## BaBi (P-6m2)
MVS results
reciprocal of the direction-averaged inverse hole effective mass: 0.630 m0

## BaIrBr6 (R-3m)
LDA results
enthalpy of formation: -1.3 eV/atom

## ferruccite (sodium tetrafluoroborate)
HSE06 results
cell volume per atom: 12 Å³/atom
lab value: volume = 12.11 Å³/atom (diffraction)

## magnesium mercury zinc sulfide (MgHg<sub>2</sub>Zn<sub>3</sub>S<sub>6</sub>) (P3m1, #156)
HSE06 results
theoretical smallest valence-to-conduction band gap at the same k-point: 1.838 eV

## Cd<sub>2</sub>STe (Pmn2<sub>1</sub>, #31), under an applied pressure of 1.5 GPa
LDA results
theoretical smallest valence-to-conduction band gap at the same k-point: 0.336 eV

## In4BP5 (R3m), on the lattice of Ga4BP5
LDA results
density of states within about 0.2 eV of the Fermi energy: 0.070 states/eV per atom

## Hf<sub>2</sub>S (dihafnium sulfide) (P6<sub>3</sub>/mmc, #194), under biaxial strain of +2.4% in the (10-10) plane
HSE06 results
cell volume per atom: 20 Å³/atom

## Li<sub>4</sub>OBr<sub>2</sub> (I4/mmm, #139)
DD-RSH-CAM results
theoretical band-gap energy: 7.8 eV